SrHPO3·H2O (P21/c): theory against experiment

Volume. Calculations give 11.22 Å³/atom with r²SCAN+rVV10. Measurements give 11.58 Å³/atom (diffraction).